Computed values

| compound | space group | system | theory | result | lab value |
|---|---|---|---|---|---|
| olivine FeLiAsO4 | Pnma, no. 62 | - | r2SCAN meta-GGA | largest spin moment on one atom 3.650 μB | - |
| MgMn2Se3 | Cmcm | - | mBJ | largest spin moment on one atom 4.285 μB | - |
| NiZn2O3 | P-3m1, no. 164 | -3% biaxial strain in the (0001) plane, other dimensions held | DFT-LDA | largest spin moment on one atom 1.471 μB | - |
| RhFe3N | Pm-3m, no. 221 | - | HSE03 | largest spin moment on one atom 3.079 μB | - |
| Ag2NiPd | Pmmm, no. 47 | -0.8% biaxial strain in the (010) plane | r2SCAN meta-GGA | largest spin moment on one atom 0.810 μB | - |
| VCuLiO4 | Imma, no. 74 | -4.5% biaxial strain in the (010) plane | GGA-PBEsol | largest spin moment on one atom 0.599 μB; energy relative to the unstrained cell 28.09 meV/atom | unstrained VCuLiO4 (orthorhombically distorted inverse spinel, Imma): ordered moment = 0.31 μB (single crystal, for Cu, elastic neutron diffraction) |
| Rb3CdNi2F9 | P4/mmm | - | r2SCAN meta-GGA | largest spin moment on one atom 1.780 μB | - |
| LiCrAsCl | P3m1 | - | TPSS | largest spin moment on one atom 3.052 μB | - |
| VRb6Cs2O6 | P6_3cm, no. 185 | - | r2SCAN meta-GGA | largest spin moment on one atom 0.010 μB | - |
| CoInCa3O6 | R-3c, no. 167 | - | PBE+U | largest spin moment on one atom 0.000 μB | - |
| CoTi5Sb9 | P4/n, no. 85 | - | GGA-PBE | largest spin moment on one atom 0.000 μB | - |
| FeInCs2F6 | Fm-3m, no. 225 | - | r2SCAN meta-GGA | largest spin moment on one atom 4.250 μB | - |